## 2H-tungsten disulphide (P6_3/mmc, hexagonal)
rev-vdW-DF2 results
computed band gap: 1.0 eV
experimental value: band gap = 1.35 eV (indirect)

## Hf3ZrS6Se2 (Cm, monoclinic), As_{S} (site 5 of 6), on 1 of 12 sublattice sites
PBE+D3(BJ) results
a: 24.24 Å
b: 3.638 Å
lattice parameter c: 6.258 Å
mean distance between the dopant and its 3 nearest neighbours: 2.699 Å
atomic volume change ΔΩ/Ω0: -0.495 %

## beta-MoSi2 (P6222), (0001) surface, 11.0 Å film
revPBE results
E_vac − EF: 4.1 eV
experimental value: MoSi2 (I4/mmm): work function = 4.73 eV

## AlVSe4 (I-4, tetragonal), Ti_{V}, on 1 of 5 sublattice sites
PBEsol results
a: 5.461 Å
lattice parameter c: 10.12 Å
mean distance between the dopant and its 4 nearest neighbours: 2.384 Å
atomic volume change ΔΩ/Ω0: -0.069 %

## CsCl-type cobalt aluminide(110) surface, slab thickness = 9.9 Å
LDA results
average nearest-neighbour interatomic distance: 2.389 Å
slab thickness between the outermost nuclei: 8.132 Å
minimum interatomic distance: 2.345 Å

## ZrSiN2O (Cm)
PBEsol results
hole eff. mass (directional harmonic avg.): 1.427 m0

## ordered Ge0.375Si0.625 (R3m, rhombohedral)
PBEsol results
a: 3.911 Å
lattice parameter c: 38.23 Å

## ordered GaP0.75As0.25 (Amm2, orthorhombic)
PBEsol results
computed band gap: 1.2 eV
experimental value: GaP0.75As0.25 (alloy, F-43m): band gap = 2.12 eV (300 K, indirect, single-crystal epitaxial film, optical measurement)

## double perovskite strontium magnesium molybdate (I4/m, tetragonal)
PBE results
a: 5.611 Å
lattice parameter c: 8.033 Å
experimental value: a = 5.571, c = 7.923 Å (298 K, neutron powder diffraction)

## Mo3SeS5, two-dimensional structure
PBE results
remark: doubtful
CBM depth below vacuum: 4.3 eV

## HfZr2TiSe8 (P2/m), sheet, 2 layers
r2SCAN+D3(BJ) results
IP: 5.8 eV

## BSb (F-43m), (110) surface, 9.2 Å film
r2SCAN+D3(BJ) results
IP: 4.8 eV

## SnGe4Se2Te3 (Cm, monoclinic), Bi_{Se} (site 2 of 2), on 1 of 6 sublattice sites
PBE results
computed occupied-unoccupied gap: 0.000 eV
computed widest gap in the density of states around EF: 0.221 eV

## 1T-tantalum(IV) sulfide (P-3m1, trigonal), two-dimensional structure, 1 layer thick
rev-vdW-DF2 results
D(E) averaged from about 0.2 eV below to about 0.2 eV above EF: 0.503 states/eV per atom

## BiSbSeTe2 (P1, triclinic), neutral Te_{i}, pure-element reservoirs, 30-atom supercell
LDA results
remark: doubtful: it includes the strain energy of another functional's geometry
energy of formation: 1.1 eV

## Be2BrCl3 (Cm)
r2SCAN+rVV10 results
hole eff. mass (directional harmonic avg.): 3.491 m0